1. (H3O)Br·H2O (P1, no. 1): optB86b-vdW calculated density 2.03 g/cc, energy relative to competing phases 17 meV atom⁻¹ [experiment: HBr(H2O)2 (solid, P21/c): density 2.11 g/cm³ (258 K)]
2. Fe5F14 (Cmmm, no. 65): r2SCAN+U maximum on-site magnetic moment 4.08 μB
3. antifluorite sodium telluride: r2SCAN+rVV10 calculated density 3.04 g/cc, energy relative to competing phases -202 meV atom⁻¹, crystal binding energy relative to isolated atoms 2.69 eV/atom [experiment: density 2.9 g/cm³, cohesive energy 2.52 eV per atom (heats of formation)]
4. W8AlGe (R-3m, no. 166): GGA-PBE ΔHf 0.09 eV/atom
5. CaTiN2 (P4/nmm, no. 129): r²SCAN calculated density 3.58 g/cc, energy relative to competing phases -92 meV atom⁻¹, crystal binding energy relative to isolated atoms 5.73 eV/atom
6. BaZn4Al4 (F-43m, no. 216): r²SCAN total magnetic moment per atom 0.00 μB/atom
7. CsLuCdTe3 (Cmcm): HSE06 mean atomic volume 38.0 Å3/atom [experiment: volume 36.40 Å³/atom (293 K, diffraction)]
8. KSCN (Cm): r²SCAN calculated bandgap energy 4.91 eV
9. Na3W2Mo2O12 (P4/mmm, no. 123): r²SCAN ΔHf -2.26 eV/atom
10. olivine-type LiHoSiO4: r2SCAN+rVV10 shear elastic modulus 51 GPa, modulus of elasticity in tension 129 GPa
11. Tl4CuTe3 (I4/mcm, no. 140): r2SCAN+rVV10 mean atomic volume 28.6 Å3/atom
12. GaV2O5 (Cc, no. 9): r2SCAN+U mean atomic volume 10.2 Å3/atom
13. PmLuO3 (Cm, no. 8), gap: HSE06, wavelength: 589, thickness: 500: an independent-particle absorption spectrum (PBE, shifted to HSE06's gap) (remark: 4f levels left out) calculated absorption onset relative to the band gap 0.18 eV, polarization-dependent absorption edge shift 0.16 eV, absorption coefficient at 589 nm 0.00 per μm, theoretical maximum solar cell efficiency for a film 500 nm thick 0.0 %, optical constant n at 589 nm 2.08, optical anisotropy Δn (589 nm) 0.047
14. SrP2N4 (P6_322, no. 182): r²SCAN ΔHf -1.00 eV/atom
15. Mg2Ru4IrSi3 (R3m): r²SCAN calculated density 9.30 g/cc, crystal binding energy relative to isolated atoms 5.51 eV/atom, total DOS at the Fermi energy 0.54 per eV per atom
16. Na3ScO3 (Pm-3m, no. 221): r²SCAN total magnetic moment per atom 0.00 μB/atom
17. Sc3Be3Ge2Si (P-6m2): r²SCAN bulk modulus 102 GPa
18. spinel cobalt ferrite: r²SCAN maximum on-site magnetic moment 3.86 μB, magnetization 1.08 T, absolute spin polarisation at the Fermi level 10 %, energy gain of the FM state over the most stable alternative spin configuration -145 meV per magnetic atom [experiment: saturation magnetisation 0.53 T (spinel, 300 K)]
19. LiMnFe2O4 (P1, no. 1): r2SCAN+U mean atomic volume 9.8 Å3/atom
20. CsRbPa2Se6 (Amm2, no. 38): r2SCANh calculated smallest direct gap 2.02 eV, calculated density 5.79 g/cc
21. barium thorate (BaThO3) (Pm-3m, no. 221): r²SCAN calculated density 7.24 g/cc, energy relative to competing phases 110 meV atom⁻¹, crystal binding energy relative to isolated atoms 6.83 eV/atom [experiment: density 7.63 g/cm³ (cubic perovskite, theoretical density)]
22. bismuth sulfobromide (BiSBr) (Pnma, no. 62): HSE06+D3 total magnetic moment per atom 0.00 μB/atom
23. LaAu3 (Cmcm, no. 63): r²SCAN total magnetic moment per atom 0.00 μB/atom
24. Be2(BF4)F3 (C2, no. 5): r²SCAN total magnetic moment per atom 0.00 μB/atom
25. sodium lutetium fluoride (NaLuF4) (P4/mmm, no. 123): r²SCAN total magnetic moment per atom 0.00 μB/atom
26. sodium yttrium bromide (Na3YBr6) (R-3, no. 148): HSE06 calculated bandgap energy 5.69 eV
27. Tl2HgTiTe4 (I-42m, no. 121): r2SCAN+rVV10 shear elastic modulus 14 GPa, modulus of elasticity in tension 35 GPa
28. Cs5Cu4O9 (Immm, no. 71): r²SCAN energy gain of the FM state over the most stable alternative spin configuration -56.3 meV per magnetic atom
29. cesium ozonide (CsO3) (P2_1/c, no. 14): r²SCAN (remark: the magnetic order is undecided) total magnetic moment per atom 0.00 μB/atom
30. AuCrF5 (C2/c, no. 15): r2SCAN+U total magnetic moment per atom 0.00 μB/atom
31. Cs3Co2Al4F21 (Cmcm, no. 63): r2SCAN+rVV10 calculated density 4.06 g/cc, energy relative to competing phases 33 meV atom⁻¹, crystal binding energy relative to isolated atoms 4.83 eV/atom
32. Cs2MgMnF6 (R-3m, no. 166): r2SCAN+U (remark: the magnetic order is undecided) total magnetic moment per atom 0.00 μB/atom